First-principles data

Q: What does r2SCAN give for a (110) slab of La-Y-Ni compound La2YNi (P4mm) (slab thickness = 4.9 Å)?
A: The surface energy is 0.7 J/m².

Task: estimate the PBEsol result for a (110) slab of Sr-Ni-In compound SrNiIn4 (Cmcm) (slab thickness = 12.9 Å).
Answer: surface energy 0.9 J/m²

Q: What does HSE06 give for a Ti atom occupying a vanadium lattice site in vanadium molybdenum sulfide VMo2S4 (P-1) (substituted fraction x = 1/4)?
A: The net spin moment of the cell is 1 μB and the largest spin moment on one atom is 2.459 μB.

Q: What does r2SCAN+rVV10 give for a (111) slab of nickel zinc carbide Ni6Zn2C (Fm-3m) (slab thickness = 8.3 Å)?
A: The calculated band gap is 0.0 eV.

Q: What does HISS give for the (110) surface of K2NaIrH6 (Fm-3m) (11.3 Å film)?
A: The ionization potential is 5.5 eV.

Q: What does HSE06 give for the (11-20) surface of CsLaSTe (R3m) (4.5 Å film)?
A: The surface energy is 0.3 J/m².

Q: What does PBEsol give for the (100) surface of Mg3SnSe4 (I-42m) (12.3 Å film)?
A: The electron affinity is 4.9 eV.

Task: estimate the HSE06 result for a Ti atom occupying a vanadium lattice site in vanadium sulfide VS (P-6m2) (substituted fraction x = 1/18).
Answer: substitution energy -1.1 eV

Q: What does sX-LDA give for PbGeTeO6 (P312)?
A: The calculated widest gap near the Fermi level is 3.181 eV and the calculated gap between filled and empty levels is 3.181 eV.

Q: What does r2SCAN give for the Sc-Pd-Ag compound Sc2Pd2Ag (P4/mbm)?
A: The lattice constant a is 7.412 Å, the lattice constant c is 3.350 Å, the density is 7.409 g/cm³, the mean distance to the nearest neighbour is 2.725 Å and the shortest distance between two atoms is 2.682 Å.

Task: estimate the HSE06 result for In3Ga3NP4As (P1).
Answer: hole mass (harmonic mean over directions) 0.211 m_e and energy of mixing from In6NP4As and Ga6NP4As in the R3 structure -11.46 meV/atom

Task: estimate the r2SCAN result for the Cr-Rh-Pd compound CrRh6Pd (P4/mmm) (remark: doubtful).
Answer: lattice constant a 3.810 Å, lattice constant c 7.627 Å, density 11.64 g/cm³, mean distance to the nearest neighbour 2.669 Å and mean distance from Rh to its 12 nearest neighbours 2.695 Å

Task: estimate the HSE06 result for a neutral missing K atom in K3B6O10Cl (R3m) (supercell of 60 atoms).
Answer: calculated widest gap near the Fermi level 6.944 eV and largest spin moment on one atom 0.275 μB

Q: What does PBEsol give for the Mn-Co compound MnCo4 (I4/m) (remark: doubtful)?
A: The energy of formation is 0.0 eV per atom.

Task: estimate the SCAN+rVV10 result for the Ta-V-Pt compound Ta5VPt2 (P-4m2) (remark: doubtful: it includes the strain energy of another functional's geometry).
Answer: energy of formation -0.6 eV per atom

Task: estimate the r2SCAN+SOC result for a (100) slab of Sr-Mg-Ag compound SrMg2Ag4 (I4/mmm) (slab thickness = 7.2 Å).
Answer: work function 3.9 eV

Task: estimate the r2SCAN result for a (11-20)-oriented ordered TaW0.5Mo0.5C2 surface (P3m1) (slab thickness = 7.4 Å).
Answer: mean distance to the nearest neighbour 2.115 Å, distance between the film's outermost nuclei 5.859 Å and shortest distance between two atoms 2.005 Å

Task: estimate the HSE06 result for the (001) surface of PtPd2Cu (Cmcm) (5.7 Å film).
Answer: density of states within about 0.2 eV of the Fermi level 0.768 states/eV per atom

Task: estimate the r2SCAN result for Y2OsNiSi2Ge2 (Pm).
Answer: lattice constant a 4.101 Å, lattice constant b 4.140 Å, lattice constant c 8.645 Å, density 7.314 g/cm³, mean distance to the nearest neighbour 2.510 Å and mean distance from Ge to its 3 nearest neighbours 2.395 Å

Q: What does HSE06 give for the (100) surface of AgBiSTe (P4/nmm) (7.0 Å film)?
A: The density of states within about 0.2 eV of the Fermi level is 0.107 states/eV per atom.

Q: What does PBEsol give for the sodium strontium arsenide NaSrAs (F-43m) (remark: doubtful)?
A: The hole mass (harmonic mean over directions) is 1.121 m_e.

Q: What does BEEF-vdW give for Cd substituting for In (8-fold site) in La3Zn8In3 (C2/m) (1 in 6) (remark: doubtful: it includes the strain energy of another functional's geometry)?
A: The substitution energy is 0.1 eV.

Task: estimate the r2SCAN result for a (111)-oriented vacancy-ordered double perovskite Rb2ZrCl6 surface (slab thickness = 17.5 Å).
Answer: surface energy 0.1 J/m²

Measurements on SnO2 (Pbcn) find a band gap of 3.74 eV (film, optical transmission).
Task: estimate the r2SCAN+rVV10 result for a Be atom occupying a Sn lattice site in alpha-PbO2-type SnO2 (Pbcn) (substituted fraction x = 1/8).
Answer: calculated widest gap near the Fermi level 1.033 eV and calculated gap between filled and empty levels 0.779 eV